First-principles data

Compound	Space group	System	Functional	Remark	Calculated smallest valence-to-conduction band gap at the same k-point [eV]	measured
ordered Sn<sub>0.5</sub>Ge<sub>0.5</sub>S	Pmc2<sub>1</sub>, no. 26	ultrathin sheet, 3-layer	HSE06@PBE	-	1.682	-
ordered Sn<sub>0.25</sub>Si<sub>0.25</sub>Ge<sub>0.5</sub> (11-20) surface	R3m, no. 160	6.2-Å-thick slab passivated with hydrogen	LDA	-	1.362	-
AlAsN<sub>2</sub>O (010) surface	Cc, no. 9	film 11.6 angstroms in thickness	HSE06@PBE	-	3.649	-
ordered Sn<sub>0.25</sub>Si<sub>0.75</sub> (10-10) surface	P-3m1, no. 164	3.5-Å-thick slab passivated with hydrogen	PBE	-	1.133	-
AlGa<sub>4</sub>InN<sub>6</sub>	Cm, no. 8	-	PBE	-	1.531	-
2H-carborundum (11-20) surface	-	7.7-Å-thick slab passivated with hydrogen	HSE06@PBE	-	4.050	bulk SiC (cubic, F-43m): smallest direct gap 6.0 eV (300 K)
AlGaScN<sub>3</sub> (11-20) surface	P3m1, no. 156	film 4.8 angstroms in thickness	PBEsol	-	1.475	-
Na5SrCaP3	I-4m2	(100) surface, 9.9 Å film	HSE06@PBE	doubtful: the step to a band edge, which was taken from another method's bands, may not hold here	0.870	-
Zn<sub>4</sub>Mg<sub>2</sub>S<sub>3</sub>Te<sub>3</sub> (010) surface	Cm, no. 8	film 12.4 angstroms in thickness	HSE06@PBE	-	2.579	-
cubic BAs	F-43m	(110) surface, 16.9 Å film	PBE	-	1.630	bulk BAs (F-43m): smallest direct gap 4.12 eV (298 K, ellipsometry)
indium(II) sulfide (InS)	P6<sub>3</sub>/mmc, no. 194	ultrathin sheet, 1-layer slab	HSE06@PBE	-	2.753	bulk InS (Pnnm): smallest direct gap 2.45 eV (single crystal, 290 K, electroreflectance)
BiSb5Te9	Cm	sheet, 1 layer	PBE+D3(BJ)	-	0.920	-